Computed values

Task: estimate the rev-vdW-DF2 result for Sn2HfSe3S3 (R3).
Answer: heat of formation -0.7 eV/atom

Q: What does TPSS give for CaGe4O9 (C2) (remark: doubtful: it includes the strain energy of another functional's geometry)?
A: The heat of formation is -1.9 eV/atom.

Task: estimate the GGA-PBEsol result for PbSrO3 (I4/mcm).
Answer: heat of formation -1.8 eV/atom
Experiment gives PbSrO3 (Pnma) a formation enthalpy of -949.4 kJ/mol, or -1.968 eV/atom (powder, 298.15 K, isoperibol solution calorimetry in 6M HCl).

Q: What does optPBE-vdW give for Hf5Se3S (Cm)?
A: The heat of formation is -1.0 eV/atom.

Task: estimate the PET-OMat-S (machine-learned potential) result for Tl2LaAcTe3Se (C2/m) (ordered, space group Cm, 42% unlike pairs).
Answer: heat of formation -1.2 eV/atom

Q: What does optB88-vdW give for GeHf6C6Sn (R3m)?
A: The heat of formation is -0.2 eV/atom.

Task: estimate the SevenNet-l3i5+D3(BJ) (machine-learned potential) result for Ga3AlSe2S2 (P3m1).
Answer: heat of formation -0.7 eV/atom

Task: estimate the r2SCAN meta-GGA result for V6Zr2SiGe3 (C2) (remark: doubtful: it includes the strain energy of another functional's geometry).
Answer: heat of formation -0.3 eV/atom